C4H9PO4Se (No. 7) | rVV10 | enthalpy of formation: -0.49 eV/atom
Co4NiVS8 (No. 160), +3% (0001) biaxial strain | r²SCAN | net magnetic moment μ: 0.21 μB/atom
Co4Ag3 (No. 166) | r²SCAN | volume per atom: 13.7 A^3/atom
La3Co2O7 (I4/mmm) | GGA-PBEsol (remark: doubtful) | density of states within about 0.4 eV of the Fermi energy: 0.459 states/eV per atom | spin polarization around the Fermi energy: -58.57 % | largest single-site spin moment (m_max): 1.171 μB
FeCo2Ga (No. 225), 1.5 GPa | r²SCAN | net magnetic moment μ: 1.28 μB/atom [experimental value: FeCo2Ga (Fm-3m) at ambient pressure: saturation moment per atom 1.26 μB]
Ta6W5Co (Immm) | GGA-PBEsol | Debye temperature from elastic constants: 322.7 K
WCuAl (No. 74) | EAM (force field) | volume per atom: 14.6 A^3/atom
TiAlO3 (No. 148), +0.5% (0001) biaxial strain | GGA-PBEsol | volume per atom: 9.6 A^3/atom